Computed values

Cl6KTeTl (P4/nmm)
functional: PET-OMat-S (machine-learned potential)
ΔH_f: -1.23 eV per atom

AgNaSe (P4/nmm), -1.5% equibiaxial strain in (001)
functional: GGA-PBE
remark: doubtful: the pseudopotential, basis or grid may have caused an error; without LO-TO splitting
top zone-centre optical mode: 166 1/cm

F3In (Pm-3m), -2.4% equibiaxial strain in (001)
functional: TASK
remark: doubtful
hole eff. mass (directional harmonic avg.): 0.753 m_e

Al2Ru (Fm-3m)
functional: MACE-MPA-0 (machine-learned potential)
longitudinal wave velocity of the polycrystalline aggregate: 5.727 km s⁻¹
S-wave velocity of the polycrystalline material: 2.501 km s⁻¹
Debye temperature from elastic wave velocities: 327.7 K
experimental value: Al2Ru (orthorhombic TiSi2 type, Fddd): Debye temperature 520 K (ceramic, from elastic constants, ultrasonic pulse echo)

stishovite (O2Si)
functional: GGA-PBEsol
calculated direct gap E_g,dir: 5.354 eV
experimental value: optical gap 8.75 eV (single crystal, 290 K, optical absorption threshold)

CsCl-type RuSi
functional: PBE+SOC
density of states within about 0.2 eV of the Fermi energy: 0.117 states/eV per atom

Al3C5Ta3 (P63/mmc)
functional: PET-OMat-S (machine-learned potential)
remark: without LO-TO splitting
top zone-centre optical mode: 864 1/cm

GeSb2SeTe3, free-standing 2D crystal
functional: rVV10
remark: doubtful
valence band maximum below the vacuum level: 4.81 eV

Ge2N4Sn (Imma)
functional: GGA-PBEsol
electron effective mass m*: 0.16 m_e

AlCo2Ti (P4/mmm), +2% equibiaxial strain in (001)
functional: GGA-PBE
net magnetization: 0.04 μB per atom
experimental value: unstrained AlCo2Ti (Fm-3m): saturation moment per atom 0.1875 μB (5 K, SQUID magnetometry)

Ag4CoFe3Pt4 (Pmm2)
functional: EAM (force field)
remark: without LO-TO splitting
top zone-centre optical mode: 230 1/cm

AsIn2P2Sc (P-6m2)
functional: LDA
ΔH_f: -0.23 eV per atom

ordered Hf0.6Zr0.4S0.6Se1.4 (P3m1), +1.5% equibiaxial strain in (0001)
functional: r²SCAN+D3(BJ)
atomic volume: 25.0 A^3/atom

ReSTe (P-6m2), at 2 GPa
functional: PBE+D3(BJ)
cell length a: 3.281 Å
unit-cell parameter c: 12.49 Å
crystallographic density D_x: 9.863 g/cm3
mean NN distance: 2.549 Å
d_min(Re–first shell): 2.391 Å
first-shell Re bond distance (max.): 2.706 Å

CoSbO4 (I-4m2), +1.6% biaxial strain in the (100) plane, other dimensions held
functional: GGA-PBE
remark: doubtful
net magnetization: 0.17 μB per atom

ordered Ga1.5In0.5O3 (R3)
functional: GGA-PBE
elastic modulus C13: 103.5 GPa
elastic modulus C33: 272.5 GPa
elastic modulus C44: 62.13 GPa
Poisson's ratio (Voigt–Reuss–Hill average): 0.318
longitudinal wave velocity of the polycrystalline aggregate: 6.566 km s⁻¹
S-wave velocity of the polycrystalline material: 3.396 km s⁻¹